## orthorhombic Na3PS4 (Pmn21, orthorhombic)
HSE06 hybrid DFT results
calculated bandgap energy: 4.0 eV
lab value: Na3PS4 (P-421c): band gap = 4.05 eV (powder, UV-vis diffuse reflectance)

## orthorhombic Al4N2PAs (Pmm2, orthorhombic)
TM results
calculated bandgap energy: 0.0 eV

## tetragonal LaAlPb (I41md, tetragonal)
DFT-LDA results
average DOS within approximately ±0.2 eV of the Fermi level: 0.376 states/eV per atom

## tetragonal Hf2GaBi3 (P-4m2, tetragonal), at p = 3 GPa
HSE06 hybrid DFT results
remark: without LO-TO splitting
highest-frequency Γ mode without LO–TO splitting: 183 1/cm

## trigonal InAl5P6 (P3m1, trigonal)
r2SCAN meta-GGA results
volume: 21 Å^3/atom

## GeNbSi2C3Sn (Cm), on the lattice of GePbSi2C3Sn
GGA-PBEsol results
remark: without LO-TO splitting
highest-frequency Γ mode without LO–TO splitting: 636 1/cm

## diamond (C), (110) biaxial strain, ε = +1.2%
DFT-LDA results
energy relative to the unstrained structure: 5.934 meV/atom
average of the two in-plane principal stresses (tension taken as positive): 14.87 GPa

## GePb5C2 (R3m)
HSE06 hybrid DFT results
average DOS within approximately ±0.2 eV of the Fermi level: 0.245 states/eV per atom

## tetragonal Cu4SO3 (I-42m, tetragonal)
HSE06 hybrid DFT results
average DOS within approximately ±0.4 eV of the Fermi level: 0.381 states/eV per atom
maximum phonon frequency at Γ (simulation cell): 492.9 1/cm
alloy formation enthalpy from the P42/mmc parent compounds CuO and CuS: 73.78 meV/atom

## monoclinic V10CrMo (C2/m, monoclinic)
DFT-LDA results
average DOS within approximately ±0.4 eV of the Fermi level: 1.413 states/eV per atom

## ZrIrZnIn (F-43m), -1% uniaxial strain along [110]
optB88-vdW results
average DOS within approximately ±0.2 eV of the Fermi level: 0.265 states/eV per atom
average Fermi velocity: 2.723 10⁵ m/s
energy relative to the unstrained structure: -0.063 meV/atom
longitudinal stress in uniaxial tension (+) or compression (−): 0.017 GPa

## monoclinic ZnCd2HgSe4 (Cm, monoclinic)
r2SCAN meta-GGA results
E_form: -0.6 eV/atom

## cubic RuSi (F-43m, cubic)
GGA-PBEsol results
E_form: 0.4 eV/atom
lab value: RuSi (phase not stated): formation enthalpy = -0.345 eV/atom (298 K)

## tetragonal Ga2PBi (I-42d, tetragonal)
GGA-PBEsol results
volume: 25 Å^3/atom

## TaWAl2 (Pm)
GGA-PBEsol results
E_form: -0.1 eV/atom

## Co4HfNbSi4 (Cmmm), +2.4% uniaxial strain along [100], other dimensions held
HSE06 hybrid DFT results
calculated bandgap energy: 0.0 eV

## trigonal Sn3TiS7Te (P3m1, trigonal)
HSE06+D3(BJ) results
calculated bandgap energy: 0.0 eV

## Y2H2SeS3 (Pm), +0.75% uniaxial strain along [010]
PET-OMat-S+D3(BJ) (machine-learned potential) results
remark: without LO-TO splitting
highest-frequency Γ mode without LO–TO splitting: 2577 1/cm

## orthorhombic ZrTa3Ge2 (Fmm2, orthorhombic)
r2SCAN meta-GGA results
volume: 17 Å^3/atom

## orthorhombic NbWIr2 (Pmmm, orthorhombic)
GGA-PBEsol results
Poisson's ratio (Voigt–Reuss–Hill average): 0.287
polycrystalline longitudinal sound velocity: 5.415 km/s
isotropic aggregate V_S: 2.959 km/s
Θ_D (elastic): 397.3 K

## orthorhombic PdSnSb2 (Cmmm, orthorhombic)
r2SCAN meta-GGA results
remark: without LO-TO splitting
highest-frequency Γ mode without LO–TO splitting: 177 1/cm

## Na2MgHgF6 (R3), +1% uniaxial strain along [1-100], other dimensions held
r2SCAN meta-GGA results
remark: without LO-TO splitting
highest-frequency Γ mode without LO–TO splitting: 455 1/cm

## monoclinic Mg3Ge2CN6 (C2/m, monoclinic)
TPSS results
remark: doubtful: it includes the strain energy of another functional's geometry
alloy formation enthalpy from the R-3m parent compounds MgCN2 and MgGeN2: 333.9 meV/atom

## cubic MnCo2Al (Fm-3m, cubic), (111) biaxial strain, ε = +2.4%
r²SCAN+rVV10 results
net spin moment: 1.1 μB/atom
lab value: unstrained MnCo2Al (Fm-3m): saturation moment per atom = 1.002 μB (polycrystal, 4.2 K, magnetisation at 70 kOe)